DFT results

[LDA] tetragonal Ge2SiN4 (space group #122), Sb_Ge center, 1/8 substitution (remark: doubtful): net magnetic moment of the simulation cell (spin only) = 0.089 Bohr magnetons, largest single-site spin moment (m_max) = 0.014 Bohr magnetons
[HSE06@PBE] strontium difluoride (SrF2), (110) surface slab, thickness ≈ 8 Å, Pb substituted for the outermost Sr: calculated bandgap = 5.7 eV
[GGA-PBE] PdSe2 (space group Pa-3), neutral Se-on-Pd antisite, 24-atom cell, Se-rich: E_f = 1.2 eV
[GGA-PBEsol] orthorhombic perovskite sodium metaantimonate, (100) surface plane, thickness t = 5.5 Å: CBM depth below vacuum = 4.8 eV
[r2SCAN+rVV10] monoclinic MoSn2S6 (space group #12), freestanding sheet, layer count 2: DOS near E_F (about ±0.2 eV) = 0.214 states/eV per atom, largest single-site spin moment (m_max) = 0.000 Bohr magnetons
[LAK] rhombohedral ruthenium monosilicide (RuSi) (space group #166): calculated bandgap = 0.0 eV; vs experimental value: RuSi (P213): band gap = 0.31 eV (activated resistivity)
[LDA] orthorhombic TaW3Si8 (space group #65): DOS near E_F (about ±0.4 eV) = 0.230 states/eV per atom
[SevenNet-l3i5 (machine-learned potential)] orthorhombic TiNbO4 (space group #65), (100) surface plane, thickness t = 9.9 Å: surface energy per unit area = 0.8 J m⁻²
[GGA-PBEsol] LuCuAuIn (space group F-43m): DOS near E_F (about ±0.4 eV) = 0.349 states/eV per atom, Voigt–Reuss–Hill shear modulus = 30.52 GPa, isotropic Young's modulus in the Voigt–Reuss–Hill (VRH) scheme = 83.74 GPa, highest zone-center phonon frequency of the computed cell = 131.9 cm-1, orientationally averaged unscreened plasma frequency = 5.532 eV, ρ_0λ averaged over transport directions = 12.91 10⁻¹⁶ Ω m²
[GGA-PBEsol] tetragonal FeNi6In (space group #123), Co_Ni center (next to 4 In and 8 Ni), with 4.17% cobalt: cell parameter a = 3.598 angstrom, lattice parameter c = 7.120 angstrom, ⟨d_NN⟩ (dopant site, 12-fold coordination) = 2.598 angstrom, relative variation of the volume per atom = -0.011 %
[vdW-DF-cx] rhombohedral ScAlN2 (space group #160), (11-20) surface plane, thickness t = 8.1 Å: ionization energy = 4.0 eV
[HSE06@PBE] monoclinic Mo2S3Se (space group #11), freestanding sheet, layer count 2: calculated bandgap = 1.8 eV; vs experimental value: Mo2S3Se (alloy, P63/mmc): optical gap = 1.79 eV (1 layer, photoluminescence)
[PBE0] T2-MgAl2C2 (space group #164), Sn_Al center, 1/12 substitution: calculated HOMO-LUMO gap = 0.000 eV, net magnetic moment of the simulation cell (spin only) = 1 Bohr magnetons, largest single-site spin moment (m_max) = 0.111 Bohr magnetons
[GGA-PBEsol] sodium hexabromorhenate(IV) (Na2ReBr6), freestanding sheet: ionization energy = 6.2 eV
[r²SCAN] trigonal hafnium diboride (HfB2) (space group #164), V_B^× center, supercell size: 54 atoms: DOS near E_F (about ±0.4 eV) = 0.121 states/eV per atom
[GGA-PBE] orthorhombic AuGa (space group #62), (001) surface plane, thickness t = 6.5 Å: workfunction = 4.0 eV
[MACE-MPA-0 (machine-learned potential)] tetragonal LiSc (space group #129): ΔH_f = 0.1 eV per atom
[GGA-PBEsol] tetragonal TaNbN (space group #129), (100) surface plane, thickness t = 4.7 Å: workfunction = 3.9 eV
[GGA-PBEsol] orthorhombic ditantalum pentoxide (Ta2O5) (space group #65), (010) surface plane, thickness t = 19.7 Å: CBM depth below vacuum = 4.8 eV; vs experimental value: Ta2O5 (phase not stated): electron affinity = 3.3 eV
[r²SCAN] monoclinic Pb7S6Se (space group #12), (110) surface plane, thickness t = 8.3 Å: calculated bandgap = 1.4 eV
[GGA-PBE] Si6CGe5 (space group P3m1), neutral C interstitial, 36-atom cell: DOS near E_F (about ±0.4 eV) = 0.124 states/eV per atom
[PBE+D3(BJ)] SnPtS2Se2 (space group P2/m), sheet, 1 layer: electron effective mass = 0.45 m_e
[PBE+D3] antifluorite dipotassium selenide, (111) surface plane, thickness t = 12.9 Å: ionization energy = 3.4 eV
[GGA-PBE] rhombohedral HgZnTe2 (space group #160), (11-20) surface plane, thickness t = 4.4 Å: ionization energy = 5.0 eV